Calculated properties

compound, symmetry, theory, mean atomic volume [Å³ per atom], experiment
magnesium indium bromide MgInBr3, "Pnma, No. 62", PBEsol, 28, volume 28.69 Å³/atom (diffraction)
Au1 Cs1 Se2 Te1, "C2/c, No. 15", PBEsol, 32, -
ordered K2AgAuSe1.5S0.5, "Imm2, No. 44", r2SCAN, 27, -
ordered Cd0.6Hg0.4S0.8Te0.2, "Imm2, No. 44", PBEsol, 27, -